Simulation summary

Nb₂Fe₃Co [P6₃/mmc] (P = 12 GPa) was studied in MS-PBEl (remark: doubtful), where its average DOS within approximately ±0.4 eV of the Fermi level equals 1.046 states/eV per atom, its spin polarisation in the vicinity of the Fermi level equals 7.74 % and its maximum site-projected spin moment equals 1.371 μ_B.

W₂Mo₂NbCrC₆ [Cm] (biaxial ε∥ = -3.6%, (001) plane) was studied in TASK, where its average DOS within approximately ±0.4 eV of the Fermi level equals 0.292 states/eV per atom.

Pt₂Ni₃TiAl₆ [Amm2] (uniaxial [100] strain of +0.75%) was studied in rMS-RPBEl (remark: doubtful: the average over energy may be far from the value at the Fermi level itself, and can even change the other way), where its average DOS within approximately ±0.4 eV of the Fermi level equals 0.453 states/eV per atom.

PdPt₃Si₄ [P-1] (uniaxial [100] strain of -4.5%) was studied in AM05, where its average DOS within approximately ±0.4 eV of the Fermi level equals 0.261 states/eV per atom.

Ag₂GeSSe₂ [Cmc2₁] (biaxial ε∥ = -2.4%, (001) plane) was studied in PBEsol, where its average DOS within approximately ±0.4 eV of the Fermi level equals 0.102 states/eV per atom, its strain-induced change in total energy equals 7.402 meV per atom and its direction-averaged in-plane stress σip (positive for tension) equals -2.024 GPa.

Within OFR2, HfZr₂VN₄ [C2] (non-spin-polarized) is found to have an average DOS within approximately ±0.4 eV of the Fermi level of 0.469 states/eV per atom.

Within TASK, Sr₃W₂N₆ [I4/mmm] is found to have an average DOS within approximately ±0.4 eV of the Fermi level of 0.075 states/eV per atom.

Within r2SCAN+rVV10, WTiO₄ [I4₁md] (biaxial ε∥ = +0.8%, (001) plane) (remark: doubtful: the average over energy may be far from the value at the Fermi level itself, and can even change the other way) is found to have an average DOS within approximately ±0.4 eV of the Fermi level of 0.503 states/eV per atom.

Within BEEF-vdW, Sc₆PSb₅ [C2/m] (with the lattice vectors of Sc₆PAs₅) is found to have an average DOS within approximately ±0.4 eV of the Fermi level of 0.217 states/eV per atom.

Cr₂NiAu [P4/mmm] was studied in PBEsol+SOC, where its average DOS within approximately ±0.4 eV of the Fermi level equals 1.058 states/eV per atom, its maximum site-projected spin moment equals 2.116 μ_B and its maximum absolute site-resolved orbital moment m_orb equals 0.005 μ_B.

Within PBEsol, Pt₉AuSn₂ [P4/mmm] (biaxial ε∥ = +1%, (001) plane) is found to have an average DOS within approximately ±0.4 eV of the Fermi level of 0.802 states/eV per atom and a direction-averaged in-plane stress σip (positive for tension) of 1.799 GPa.

CuNiO2 [Pmmm] was studied in r2SCAN+rVV10, where its average DOS within approximately ±0.4 eV of the Fermi level equals 0.494 states/eV per atom.

IrPt₁₂Ga₃ [P4/mmm] was studied in PBEsol, where its average DOS within approximately ±0.4 eV of the Fermi level equals 0.850 states/eV per atom, its spin polarisation in the vicinity of the Fermi level equals -0.80 % and its maximum site-projected spin moment equals 0.352 μ_B.

CoAlPb [Pnma] was studied in r2SCAN, where its average DOS within approximately ±0.4 eV of the Fermi level equals 0.601 states/eV per atom.

Fe₃CoPtNi₇ [Pmmm] was studied in PBEsol, where its average DOS within approximately ±0.4 eV of the Fermi level equals 0.850 states/eV per atom, its spin polarisation in the vicinity of the Fermi level equals -55.31 %, its Hill shear modulus equals 113.1 GPa, its Young's modulus (Voigt–Reuss–Hill average) equals 291.0 GPa, its maximum site-projected spin moment equals 2.891 μ_B and its Poisson's ratio (Hill) equals 0.286.

Within r2SCAN, Y₃Cd₂Al₇ [R-3m] is found to have an average DOS within approximately ±0.4 eV of the Fermi level of 0.334 states/eV per atom.

NbW3Se6Te2 [P-6m2] (-1.6% uniaxial strain along [1-100]) was studied in LDA, where its average DOS within approximately ±0.4 eV of the Fermi level equals 0.250 states/eV per atom.

Ir₅Ru₇ [P3m1] was studied in r2SCAN, where its average DOS within approximately ±0.4 eV of the Fermi level equals 0.815 states/eV per atom.

Within LDA, V₃Pd₇ [C2/m] (in the ferromagnetic phase) is found to have an average DOS within approximately ±0.4 eV of the Fermi level of 1.119 states/eV per atom, a spin polarisation in the vicinity of the Fermi level of 43.36 % and a maximum site-projected spin moment of 1.258 μ_B.

SrIrRhO6 [P-31m] was studied in TASK, where its average DOS within approximately ±0.4 eV of the Fermi level equals 0.564 states/eV per atom, its spin polarisation in the vicinity of the Fermi level equals 6.01 % and its maximum site-projected spin moment equals 0.657 μ_B.

Y₂Mo₂O₇ [Fd-3m] (P = 10 GPa) was studied in r2SCAN, where its average DOS within approximately ±0.4 eV of the Fermi level equals 0.215 states/eV per atom, its spin polarisation in the vicinity of the Fermi level equals 99.85 % and its maximum site-projected spin moment equals 1.748 μ_B.

Within WC, BaCuCrAs2 [I-4m2] (spins parallel) is found to have an average DOS within approximately ±0.4 eV of the Fermi level of 0.483 states/eV per atom, a spin polarisation in the vicinity of the Fermi level of 73.20 % and a maximum site-projected spin moment of 2.686 μ_B.

pyrochlore lead metastannate was studied in LDA, where its average DOS within approximately ±0.4 eV of the Fermi level equals 0.693 states/eV per atom.

Within OFR2, PtV2Se6 [C2/m] (no spin) is found to have an average DOS within approximately ±0.4 eV of the Fermi level of 0.606 states/eV per atom.

Within PBEsol, CoNi₇Si₂Ge₂ [Pm] (biaxial ε∥ = -1%, (010) plane) is found to have an average DOS within approximately ±0.4 eV of the Fermi level of 0.476 states/eV per atom, a strain-induced change in total energy of 1.936 meV per atom and a direction-averaged in-plane stress σip (positive for tension) of -2.867 GPa.

PtNi [R-3m] (in the ferromagnetic phase) was studied in WC, where its average DOS within approximately ±0.4 eV of the Fermi level equals 1.446 states/eV per atom, its spin polarisation in the vicinity of the Fermi level equals -45.87 % and its maximum site-projected spin moment equals 0.745 μ_B. In the lab, Ni0.5Pt0.5 (alloy, Fm-3m) shows an ordered moment of 0.28 μB (for Ni, magnetic diffuse neutron scattering).

Within LDA, PbSi2 [P3m1] (on the lattice of SnSi2) is found to have an average DOS within approximately ±0.4 eV of the Fermi level of 0.122 states/eV per atom.

Within WC, Ni7Ge2Si2 [P3m1] is found to have an average DOS within approximately ±0.4 eV of the Fermi level of 0.528 states/eV per atom.

NbCoNiAl [P4₂/mmc] was studied in MS-B86bl, where its average DOS within approximately ±0.4 eV of the Fermi level equals 0.536 states/eV per atom and its spin polarisation in the vicinity of the Fermi level equals -24.23 %.

Within LDA+U, HfNbO₄ [P-42₁m] is found to have an average DOS within approximately ±0.4 eV of the Fermi level of 0.558 states/eV per atom.

Zr₃Ti₂S₇Se₃ [P3m1] was studied in rev-vdW-DF2, where its average DOS within approximately ±0.4 eV of the Fermi level equals 0.269 states/eV per atom.

KHf₂PbS₆ [C2/c] was studied in PBEsol, where its average DOS within approximately ±0.4 eV of the Fermi level equals 0.477 states/eV per atom.